Simulation summary

Within MACE-MPA-0 (machine-learned potential), hexagonal Mg2Ti [P6/mmm, no. 191] is found to have a C44 of 28.77 GPa, a ν_VRH of 0.271, a longitudinal sound speed in the polycrystalline material of 6.657 km/s, a S-wave velocity of the polycrystalline material of 3.731 km/s and a Debye temperature from elastic constants of 453.3 K. orthorhombic AgCuMo5Ti [Pmm2, no. 25] was studied in PBEsol, where its average DOS within approximately ±0.2 eV of the Fermi level equals 1.105 states/eV per atom, its Hill shear modulus equals 78.13 GPa, its Hill-averaged Young's modulus equals 209.6 GPa, its ν_VRH equals 0.341, its longitudinal sound speed in the polycrystalline material equals 5.789 km/s and its S-wave velocity of the polycrystalline material equals 2.842 km/s. Within HSE06, Zr2Au3 [P4/nmm] is found to have a formation enthalpy of -0.61 eV per atom. Within r2SCAN+D3(BJ), monoclinic NiPtTe4 [P2/m, no. 10] is found to have a cell volume per atom of 23.7 A^3/atom. HfIr3 [Pm-3m] (at 2 GPa) was studied in LDA, where its minimum optical phonon frequency ω_min at the Γ point (imaginary modes negative) equals 140.2 cm-1. monoclinic HfLi2Sr2Se5 [C2/m, no. 12] was studied in PET-OMAD-S (machine-learned potential), where its cell volume per atom equals 23.7 A^3/atom. orthorhombic AlGaZn2Sc [Imm2, no. 44] was studied in PET-OMat-S (machine-learned potential), where its minimum optical phonon frequency ω_min at the Γ point (imaginary modes negative) equals 90.32 cm-1. spinel Ni2GeO4 was studied in PBEsol, where its theoretical band gap equals 0.62 eV. Within r2SCAN, Na3Li3H4At2 [C222] is found to have an average nearest-neighbor distance around Li (CN = 2) of 2.041 angstrom. Within PBEsol, BaMg2AgSi [I4mm] is found to have a minimum optical phonon frequency ω_min at the Γ point (imaginary modes negative) of 93.10 cm-1, a phonon-limited basal-plane resistivity at 300 K of 21.48 μΩ-cm, a c-axis electron-phonon resistivity at 300 K of 16.98 μΩ-cm, a λep of 0.265 and an electron mean free path at 300 K of 9.723 nm. Within r2SCAN+rVV10, tetragonal Co3Ni2Pt [P4/mmm, no. 123] is found to have a magnetic moment per atom of 1.25 μB per atom. Measurements on unstrained SiC (3C, F-43m) find a smallest direct gap of 6.0 eV (298 K). hexagonal SiC [P-6m2, no. 187] (+1% [11-20] uniaxial strain) was studied in HSE06, where its theoretical smallest direct gap equals 2.761 eV. Within HSE06, orthorhombic PtGe2 [Pnnm, no. 58] is found to have an average DOS within approximately ±0.2 eV of the Fermi level of 0.285 states/eV per atom. Experiment gives MgGeO3 (C2/c) a volume of 10.88 Å³/atom (293 K, diffraction). monoclinic MgGeO3 [P2_1/m, no. 11] was studied in r2SCAN+rVV10, where its cell volume per atom equals 11.9 A^3/atom. Au3Ag2Sn [R32] was studied in TM, where its cell volume per atom equals 17.7 A^3/atom. Within HSE06, L12 CrCo3 [Pm-3m] (remark: doubtful: the cells may be in different spin or electronic states, so their differences needn't come from the stated change) is found to have a magnetic moment per atom of 0.22 μB per atom. orthorhombic TiHfTe4 [Imm2, no. 44] was studied in HSE06 (remark: doubtful: the cell's symmetry or starting geometry may have kept it from a lower structure), where its theoretical band gap equals 0.00 eV. YIrInGa4 [P4/mmm] was studied in PBEsol, where its cell volume per atom equals 18.6 A^3/atom. orthorhombic SrGeSn2O6 [Imm2, no. 44] was studied in r2SCAN (remark: doubtful: this method may have relaxed the cell to another structure than the given one), where its cell volume per atom equals 13.1 A^3/atom. Within PBEsol, triclinic AuCaF5 [P-1, no. 2] is found to have a static εr of 6.1. Within SCAN, tetragonal PdPtCa2 [P4/mmm, no. 123] is found to have a formation enthalpy of -0.84 eV per atom. Within rVV10, hexagonal MgPbSSe [P6_3mc, no. 186] (at a pressure of 1 GPa) is found to have a theoretical band gap of 1.21 eV. Within r2SCAN, hexagonal CuKTe [P-6m2, no. 187] is found to have a theoretical smallest direct gap of 1.078 eV. Within LDA, tetragonal Ag4Au [I4/m, no. 87] (at a pressure of 2.5 GPa) is found to have an average DOS within approximately ±0.2 eV of the Fermi level of 0.264 states/eV per atom. cubic Ga3Y [Pm-3m, no. 221] (constrained to the YAl3 lattice) was studied in optB88-vdW, where its average DOS within approximately ±0.2 eV of the Fermi level equals 0.417 states/eV per atom and its Fermi velocity averaged over the Fermi surface equals 7.357 10⁵ m/s. Within r2SCAN, Sc2Ru3Pt [R-3m] is found to have a cell volume per atom of 16.4 A^3/atom. Within r2SCAN, trigonal AlAgS2 [P3m1, no. 156] is found to have a total-energy difference E − E_R-3m of 19.52 meV/atom. triclinic HgMg2SeTe2 [P1, no. 1] was studied in LDA, where its cell volume per atom equals 30.9 A^3/atom. Within r2SCAN, rhombohedral GaAl2Lu2N5 [R-3m, no. 166] is found to have a static εr of 37.6. orthorhombic HgCd3S2Se2 [Pmm2, no. 25] was studied in HSEsol+SOC, where its harmonic mean of the directional hole effective masses equals 0.237 m₀. In the lab, ZnSe (F-43m) shows a band gap of 2.7 eV (p-type). Within LC-ωPBE, rhombohedral ZnSe [R3m, no. 160] (-2% isotropic strain within the (0001) plane) is found to have a theoretical band gap of 7.25 eV. Within r2SCAN, Zn2SnGeP4 [I-4] is found to have a lattice parameter a of 5.548 angstrom, a lattice parameter c of 11.04 angstrom, a crystallographic density Dx of 4.360 g cm⁻³ and a mean nearest-neighbour (NN) spacing of 2.372 angstrom.